DFT results

When Sr4RhO6 in R-3c is calculated with r2SCAN (remark: the magnetic order is undecided), the maximum on-site magnetic moment is 0.52 μ_B, the μ_0M_s is 0.07 T and the energetic preference for ferromagnetism over the lowest-lying alternative ordering is 0.0 meV per magnetic atom. In the lab, it shows an ordered moment of 0.66 μB (for Rh, at 3 K, by neutron diffraction, on a polycrystal). We ran r2SCAN+rVV10 on TaFeSi in Pnma and found that its maximum on-site magnetic moment is 2.14 μ_B, its μ_0M_s is 0.00 T, its absolute value of the spin polarization at E_F is 0.00 % and its energetic preference for ferromagnetism over the lowest-lying alternative ordering is -83 meV per magnetic atom. When Fe9Ga7O24 in P1 is calculated with r2SCAN+U, the maximum on-site magnetic moment is 3.92 μ_B, the μ_0M_s is 0.00 T and the energetic preference for ferromagnetism over the lowest-lying alternative ordering is -141 meV per magnetic atom. When La2N in R-3m is calculated with r2SCAN, the maximum on-site magnetic moment is 0.09 μ_B, the μ_0M_s is 0.11 T and the absolute value of the spin polarization at E_F is 28 %. We ran r2SCAN on Ti6Pb2O in P-3m1 (remark: the magnetic order is undecided) and found that its maximum on-site magnetic moment is 0.38 μ_B, its μ_0M_s is 0.00 T, its absolute value of the spin polarization at E_F is 0.00 % and its energetic preference for ferromagnetism over the lowest-lying alternative ordering is -3 meV per magnetic atom. We ran r2SCAN on Ni2PtGa in P4/mmm and found that its maximum on-site magnetic moment is 0.51 μ_B, its μ_0M_s is 0.22 T, its absolute value of the spin polarization at E_F is 55 % and its energetic preference for ferromagnetism over the lowest-lying alternative ordering is 37 meV per magnetic atom. When Y3CTe in Cmcm is calculated with r2SCAN (remark: the magnetic order is undecided), the maximum on-site magnetic moment is 0.04 μ_B, the μ_0M_s is 0.05 T and the absolute value of the spin polarization at E_F is 7 %. We ran r2SCAN+U on CaTa4VO12 in P1 and found that its maximum on-site magnetic moment is 2.19 μ_B, its μ_0M_s is 0.00 T and its energetic preference for ferromagnetism over the lowest-lying alternative ordering is -2 meV per magnetic atom. When YTcSi in P4/nmm is calculated with r2SCAN, the maximum on-site magnetic moment is 0.51 μ_B, the μ_0M_s is 0.04 T, the absolute value of the spin polarization at E_F is 37 % and the energetic preference for ferromagnetism over the lowest-lying alternative ordering is 13 meV per magnetic atom. When MnFeGa2 in I4/mmm is calculated with r2SCAN, the maximum on-site magnetic moment is 3.43 μ_B, the μ_0M_s is 0.00 T, the absolute value of the spin polarization at E_F is 0.00 % and the energetic preference for ferromagnetism over the lowest-lying alternative ordering is -38 meV per magnetic atom. We ran r2SCAN+rVV10 on La2O in R-3m (remark: the magnetic order is undecided) and found that its maximum on-site magnetic moment is 0.02 μ_B, its μ_0M_s is 0.03 T and its absolute value of the spin polarization at E_F is 11 %. When Y4NiS3 in R-3m is calculated with r2SCAN (remark: the magnetic order is undecided), the maximum on-site magnetic moment is 0.05 μ_B, the μ_0M_s is 0.03 T and the absolute value of the spin polarization at E_F is 0.00 %. When Li2CuW2O8 in P-1 is calculated with r2SCAN+U, the maximum on-site magnetic moment is 0.69 μ_B, the μ_0M_s is 0.00 T and the energetic preference for ferromagnetism over the lowest-lying alternative ordering is -2 meV per magnetic atom. When it is measured, the ordered moment is 0.65 μB (for Cu, at 1.5 K, by neutron diffraction, on a polycrystal). When Dy6Pt2O in P21/c is calculated with r2SCAN (remark: 4f moments left out; the magnetic order is undecided), the maximum on-site magnetic moment is 0.02 μ_B, the μ_0M_s is 0.03 T and the absolute value of the spin polarization at E_F is 2 %. We ran r2SCAN on Y2Mn2Si2C in C2/m and found that its maximum on-site magnetic moment is 2.45 μ_B, its μ_0M_s is 0.00 T, its absolute value of the spin polarization at E_F is 0.00 % and its energetic preference for ferromagnetism over the lowest-lying alternative ordering is -130 meV per magnetic atom. We ran r2SCAN+U on Fe3O2(O2)3 in R-3 and found that its maximum on-site magnetic moment is 3.86 μ_B, its μ_0M_s is 0.00 T and its energetic preference for ferromagnetism over the lowest-lying alternative ordering is -169 meV per magnetic atom. When MnAl2Si in P63/mmc is calculated with r2SCAN, the maximum on-site magnetic moment is 0.81 μ_B, the μ_0M_s is 0.00 T, the absolute value of the spin polarization at E_F is 0.00 % and the energetic preference for ferromagnetism over the lowest-lying alternative ordering is -12 meV per magnetic atom. When SrCo2Ga3 in P6/mmm is calculated with r2SCAN, the maximum on-site magnetic moment is 1.40 μ_B, the μ_0M_s is 0.00 T, the absolute value of the spin polarization at E_F is 0.00 % and the energetic preference for ferromagnetism over the lowest-lying alternative ordering is -77 meV per magnetic atom. When BaW2O6 in Cmcm is calculated with HSE06, the maximum on-site magnetic moment is 0.22 μ_B and the μ_0M_s is 0.09 T. When CaPr2 in P63/mmc is calculated with r2SCAN (remark: 4f moments left out), the maximum on-site magnetic moment is 0.13 μ_B, the μ_0M_s is 0.02 T and the absolute value of the spin polarization at E_F is 25 %. We ran r2SCAN on CuPdF4 in C2/m and found that its maximum on-site magnetic moment is 1.37 μ_B, its μ_0M_s is 0.15 T and its energetic preference for ferromagnetism over the lowest-lying alternative ordering is -61 meV per magnetic atom. We ran r2SCAN+rVV10 on La3ZnSi2 in Pnma and found that its maximum on-site magnetic moment is 0.18 μ_B, its μ_0M_s is 0.07 T and its absolute value of the spin polarization at E_F is 67 %. We ran HSE06 on La5Os2O12 in C2/m and found that its maximum on-site magnetic moment is 0.74 μ_B, its μ_0M_s is 0.00 T and its energetic preference for ferromagnetism over the lowest-lying alternative ordering is -22 meV per magnetic atom. We ran r2SCAN on Hf6CN2 in P-31m and found that its maximum on-site magnetic moment is 0.04 μ_B, its μ_0M_s is 0.07 T and its absolute value of the spin polarization at E_F is 3 %. When Fe5Pd in P4/mmm is calculated with r2SCAN (remark: the magnetic order is undecided), the maximum on-site magnetic moment is 3.14 μ_B, the μ_0M_s is 2.25 T, the absolute value of the spin polarization at E_F is 61 % and the energetic preference for ferromagnetism over the lowest-lying alternative ordering is 4 meV per magnetic atom. When LaYMn4Si4 in P4/mmm is calculated with r2SCAN, the maximum on-site magnetic moment is 3.39 μ_B, the μ_0M_s is 0.00 T, the absolute value of the spin polarization at E_F is 0.00 % and the energetic preference for ferromagnetism over the lowest-lying alternative ordering is -106 meV per magnetic atom. We ran r2SCAN on Ta2CrB6 in P6/mmm and found that its maximum on-site magnetic moment is 2.40 μ_B, its μ_0M_s is 0.36 T, its absolute value of the spin polarization at E_F is 5 % and its energetic preference for ferromagnetism over the lowest-lying alternative ordering is 16 meV per magnetic atom. When double perovskite Sr2CuIrO6 is calculated with r2SCAN (remark: the magnetic order is undecided), the maximum on-site magnetic moment is 1.10 μ_B and the μ_0M_s is 0.00 T. When Y2Ir2O7 in Fd-3m is calculated with r2SCAN (remark: the magnetic order is undecided), the maximum on-site magnetic moment is 0.50 μ_B, the μ_0M_s is 0.18 T, the absolute value of the spin polarization at E_F is 90 % and the energetic preference for ferromagnetism over the lowest-lying alternative ordering is -2 meV per magnetic atom. We ran r2SCAN on MnNi5 in Cmmm and found that its maximum on-site magnetic moment is 3.53 μ_B, its μ_0M_s is 1.24 T, its absolute value of the spin polarization at E_F is 50 % and its energetic preference for ferromagnetism over the lowest-lying alternative ordering is 54 meV per magnetic atom. We ran r2SCAN on Rb3Mn2Br7 in I4/mmm and found that its maximum on-site magnetic moment is 4.44 μ_B, its μ_0M_s is 0.00 T and its energetic preference for ferromagnetism over the lowest-lying alternative ordering is -50 meV per magnetic atom. When TbFeO3 in Pnma is calculated with r2SCAN+U (remark: 4f moments left out), the maximum on-site magnetic moment is 3.93 μ_B, the μ_0M_s is 0.00 T and the energetic preference for ferromagnetism over the lowest-lying alternative ordering is -210 meV per magnetic atom. In the lab, it shows an ordered moment of 8.6 μB (for Tb, 1.5 K) and a saturation magnetisation of 0.0137 T (orthorhombically distorted perovskite).